crystal & space group & case & functional & volume [Å³/atom] & experiment \\
\hline
ScYSb$_4$ & No. 38 & at 1.5 GPa & PET-OMat-S (machine-learned potential) & 25 & - \\
ZrSrO$_3$ & No. 127 & - & vdW-DF-C09 & 14 & ZrSrO3 (Pnma): volume = 13.79 Å³/atom (diffraction) \\